Calculated properties

Q: What does BEEF-vdW give for tetragonal Ta2Se (#129) (biaxial ε_∥ = -3%, (001) plane)?
A: The V/N is 19.3 Å^3/atom.
Measurements on unstrained Ta2Se (P4/nmm) find a volume of 18.67 Å³/atom (diffraction).

Task: estimate the r2SCAN meta-GGA result for rhombohedral Mg4Ge3Se5Te2 (#160) (biaxial ε_∥ = -3%, (0001) plane).
Answer: hole conductivity effective mass (directional harmonic mean) 0.957 m0, strain energy E_s 16.48 meV atom⁻¹ and mean in-plane stress (negative in compression) -3.958 GPa

Task: estimate the BLYP result for Ba2SrY3Ag3Sn3 (Imm2) (remark: doubtful: it includes the strain energy of another functional's geometry).
Answer: formation energy -0.46 eV/atom

Task: estimate the r2SCAN meta-GGA result for AlGaWO6 (P-31c).
Answer: bulk elastic modulus 221 GPa

Q: What does HSE06 hybrid DFT give for rhombohedral Cs3RhF6 (#148) (remark: doubtful)?
A: The average electron effective mass is 2.03 m0.

Task: estimate the HSE12s result for Zr2WC2 (P4/mbm).
Answer: calculated band gap 0.00 eV

Task: estimate the DFT (PBEsol) result for rhombohedral Ca3Ni7SiGe (#166) (R-3m-ordered, unlike-pair fraction 100%).
Answer: V/N 14.5 Å^3/atom

Task: estimate the HSE06 hybrid DFT result for AuAlSe2 (R-3m) (remark: doubtful).
Answer: average electron effective mass 0.31 m0

Q: What does DFT (PBEsol) give for HfZr2Pt4Bi4 (Aem2)?
A: The V/N is 24.1 Å^3/atom.

Q: What does BEEF-vdW give for tetragonal WZnGa2 (#119) (remark: doubtful: differences from other cells or methods may come from unequal k-meshes, smearings or other settings)?
A: The G_Hill is 89.07 GPa, the isotropic Young's modulus in the Voigt–Reuss–Hill (VRH) scheme is 220.9 GPa, the elastic stiffness c11 is 249.5 GPa, the elastic stiffness c12 is 131.3 GPa, the elastic stiffness c13 is 63.83 GPa and the elastic stiffness c33 is 263.1 GPa.

Task: estimate the r2SCAN meta-GGA result for orthorhombic Au7AgCuSn3 (#44) (uniaxially strained by +1.2% along [010]).
Answer: calculated band gap 0.00 eV

Task: estimate the DFT-LDA result for tetragonal Cs2SnCl3Br (#107).
Answer: V/N 35.4 Å^3/atom

Task: estimate the HSE06+D3 result for cubic C4H12Br4FeP (#216) (under an applied pressure of 1 GPa).
Answer: V/N 14.2 Å^3/atom

Q: What does DFT (PBEsol) give for FeB-type manganese monoboride (90° magnetic spiral)?
A: The V/N is 8.0 Å^3/atom.
When MnB (Pnma) is measured, the volume is 8.59 Å³/atom (300 K, diffraction).

Q: What does r2SCAN meta-GGA give for orthorhombic IrIn2 (#70) (uniaxially strained by -0.75% along [100]) (remark: doubtful: the result may have an error that comes from the set-up or the analysis)?
A: The first-shell In bond distance (max.) is 3.151 Å.

Task: estimate the TM result for TiIr2Al (Fm-3m).
Answer: V/N 14.2 Å^3/atom